{"formula": "GdBiBr6", "sg": "C2", "xc": "r²SCAN+rVV10", "electron DOS effective mass [m0]": 31, "effective density of states for electrons at T = 300 K [per cm³]": 4.4e+21, "splitting between the lowest CB and the next like-spin CB [eV]": 0.01, "energy separation to the opposite-spin conduction band minimum [eV]": 0.69, "hole effective mass m_h* [m0]": 2.1, "in-plane hole effective mass [m0]": 2.0}
{"formula": "Rb2Mn2C12O12·2H2O", "sg": "P2_1/c", "xc": "r²SCAN+rVV10", "shear modulus μ [GPa]": 19.6, "Young's modulus E [GPa]": 51.0, "ν": 0.30, "density [g/cm³]": 2.88, "hydrostatic bulk modulus [GPa]": 41.0, "universal anisotropic index": 0.69}
{"formula": "Fe5Ga2Si", "sg": "I4/mmm", "xc": "r²SCAN", "DOS at the Fermi level [per eV per atom]": 0.54}
{"formula": "CsLa(SO4)2", "sg": "P-3", "xc": "r²SCAN", "closest S–O contact distance [Å]": 1.45, "closest La–O contact distance [Å]": 2.40, "closest Cs–O contact distance [Å]": 3.27}
{"formula": "YMgInCl6", "sg": "P-31c", "xc": "HSE", "calculated direct gap E_g^dir [eV]": 4.48, "calculated energy gap including spin-orbit interaction [eV]": 4.45}
{"formula": "Li4Ca5Pt4", "sg": "I4/m", "xc": "r²SCAN", "Ca 3d projected DOS at the Fermi level (states/eV per Ca atom)": 0.32, "Pt 5d projected DOS at the Fermi level (states/eV per Pt atom)": 0.099}
{"formula": "Rb3Tl2Br5", "sg": "C2/m", "xc": "r²SCAN+rVV10", "conduction-band effective mass [m0]": 0.94}
{"formula": "NaVO2", "sg": "C2/m", "xc": "HSE", "maximum absolute site-projected moment within V spheres [μB]": 1.53, "experiment": "ordered moment = 0.98 μB (powder, for V)"}